Computed values

With TPSSh, we obtain for Cs5CuO2Te (P4/mmm) (at 0.5 GPa) a calculated E_gap of 1.78 eV. With PBEsol, we obtain for Au1 La1 Pb1 (#186) a min. optical phonon freq. at Γ (imag. as negative) of 56.03 cm^-1. Calculations on Au1 Bi1 Ca2 (#225) (-0.75% equibiaxial strain in (001)) with PBEsol yield a strain energy per atom of 1.059 meV atom⁻¹ and a mean in-plane stress σ∥ (positive = tensile) of -0.812 GPa. Calculations on Cd3 Se4 Te1 Zn2 (#8) (6 GPa) with r²SCAN yield a min. optical phonon freq. at Γ (imag. as negative) of 25.72 cm^-1. With r2SCAN+D3(BJ)-ATM, we obtain for Br3 In1 Li2 (#115) (4 GPa) a min. optical phonon freq. at Γ (imag. as negative) of 31.97 cm^-1, a mean clamped-ion dielectric constant of 4.163, a n∞ (orientational average) of 2.040 and an optical anisotropy Δn (ne − no) of -0.149. With vdW-DF3-opt2, we obtain for Li5Pt (P-62m) a DOS near EF (about ±0.2 eV) of 0.292 states/eV per atom, an isotropic shear modulus μ (Hill approximation) of 13.63 GPa, a modulus of elasticity (Hill average) of 36.03 GPa, a single-crystal elastic constant C11 of 47.49 GPa, a single-crystal elastic constant C12 of 27.37 GPa and a single-crystal elastic constant C13 of 19.62 GPa. With EV93, we obtain for ordered ZnS0.625Te0.375 (#156) a calculated smallest direct gap of 0.821 eV. Calculations on C2 Cu1 Rb1 (#131) with MS2 yield a V/N of 25.2 A^3/atom. In the lab, it shows a volume of 25.13 Å³/atom (diffraction). With HSE06, we obtain for Al1 La1 S1 Se1 (#6) a calculated E_gap of 0.73 eV. Calculations on Ga2 Se3 (#44) (using the Ga2S3 cell parameters) with PBEsol yield a calculated E_gap of 0.72 eV. Experiment gives unstrained Ga2 Se3 (phase not stated) a band gap of 1.9 eV. With MACE-MPA-0 (machine-learned potential), we obtain for La6 O1 S1 Te4 (#12) a B0 of 58 GPa. Calculations on Mg1 O3 Zn2 (#44) with PBEsol yield a formation energy from the elements of -1.86 eV atom⁻¹. Calculations on WMo2S5Te (P3m1) (-0.5% biaxial strain in the (0001) plane) with HISS+SOC yield a calculated smallest direct gap of 0.857 eV. With HSE06, we obtain for S4 Se2 Sn2 Zr1 (#8) a calculated E_gap of 1.13 eV. Calculations on Ga2 In1 Pd3 Rh3 Zn3 (#35) with PET-OMat-S (machine-learned potential) yield an isotropic shear modulus μ (Hill approximation) of 45.37 GPa, a modulus of elasticity (Hill average) of 123.5 GPa, a Γ-point frequency of the computational cell's topmost phonon branch of 220.6 cm^-1, an excess enthalpy over a mechanical mixture of P4mm RhPdZnGa and P4mm RhPdZnIn of 16.13 meV atom⁻¹, a Poisson's ratio (Voigt–Reuss–Hill average) of 0.361 and an isotropic aggregate VP of 4.544 km/s. With r²SCAN, we obtain for Au2 Nb1 Zn3 (#123) a crystal density of 12.01 g/cm³, a mean nearest-neighbor separation of 2.771 Å, a cell parameter a of 2.881 Å, a lattice parameter c of 11.38 Å and an average distance from the Au site to its 8 nearest neighbors of 2.760 Å. With HISS+SOC, we obtain for Hf2PdNi3Al2 (P-4m2) a V/N of 14.4 A^3/atom. Calculations on Hf1 O8 Ti1 Zr2 (#121) (+2% equibiaxial strain in (001)) with HSE06 yield a calculated E_gap of 5.12 eV. With HSE06, we obtain for Cs2PtS2 (Immm) a V/N of 29.3 A^3/atom. Calculations on ordered Ta0.5Nb0.5C (#187) with PBEsol yield a DOS near EF (about ±0.2 eV) of 0.424 states/eV per atom, an average Fermi velocity of 6.315 10⁵ m/s, a ħω_p (directional average) of 6.379 eV, an in-plane Drude plasma frequency of 5.574 eV, a ħω_p,c of 7.740 eV and a direction-averaged ρλ of 8.516 10⁻¹⁶ Ω m². Calculations on Al1 Si1 Sr1 (#63) with optB86b-vdW yield a DOS near EF (about ±0.2 eV) of 0.508 states/eV per atom. Calculations on Ge3 Si1 V1 W1 (#8) with r²SCAN yield a crystal density of 9.302 g/cm³, a mean nearest-neighbor separation of 2.615 Å, a cell parameter a of 8.717 Å, a lattice constant b of 3.261 Å, a lattice parameter c of 6.513 Å and an interaxial angle β in the conventional cell of 112.0 degrees. Calculations on Cu7 Zn1 (#225) with PBEsol yield a bulk resistivity at room temperature of 2.6 uOhm cm. Calculations on magnesite (MgCO3) (#167) (-4.5% uniaxial deformation along [1-100]) with PBEsol yield a calculated E_gap of 4.85 eV. Calculations on Mg3Zn2Se5 (I-4m2) with r²SCAN yield a calculated smallest direct gap of 2.550 eV. With SevenNet-l3i5 (machine-learned potential), we obtain for Ga2 Mg1 Se1 Te3 (#1) a B0 of 27 GPa. With PBEsol, we obtain for Cl1 La1 O4 Sb2 (#123) (using the LuSb2O4Cl cell parameters) a calculated E_gap of 0.59 eV. Calculations on Co4 Hf3 Zn1 (#166) with PBEsol yield a min. optical phonon freq. at Γ (imag. as negative) of 90.79 cm^-1. Calculations on Cs2KCuF6 double perovskite (-1.6% equibiaxial strain in (111)) with evGW0@r2SCAN yield a calculated E_gap of 6.38 eV. With HSE06, we obtain for ordered Ba0.5Ca0.5F2 (#141) a crystal density of 4.210 g/cm³, a mean nearest-neighbor separation of 2.472 Å, a cell parameter a of 5.894 Å, a lattice parameter c of 11.51 Å and an average distance from the Ba site to its 8 nearest neighbors of 2.631 Å. Calculations on Fe1 Pt4 Rh1 (#38) with PBEsol yield a DOS near EF (about ±0.2 eV) of 1.228 states/eV per atom, a spin polarization near the Fermi level of 16.73 %, an isotropic shear modulus μ (Hill approximation) of 83.39 GPa, a modulus of elasticity (Hill average) of 226.2 GPa, a highest spin moment of any atom of 3.198 Bohr magnetons and a Poisson's ratio (Voigt–Reuss–Hill average) of 0.356. Calculations on fcc Pt (+3% uniaxial deformation along [111]) with SCAN+rVV10 yield a DOS near EF (about ±0.2 eV) of 1.538 states/eV per atom, an average Fermi velocity of 4.802 10⁵ m/s, a ħω_p (directional average) of 9.382 eV, an in-plane Drude plasma frequency of 9.716 eV, a ħω_p,c of 8.673 eV and a direction-averaged ρλ of 3.616 10⁻¹⁶ Ω m². In the lab, unstrained Pt (Fm-3m) shows a plasma energy of 5.15 eV (Drude fit by eye to infrared optical constants). In the lab, unstrained Pt (fcc, Fm-3m) shows a plasma energy of 5.15 eV (optical).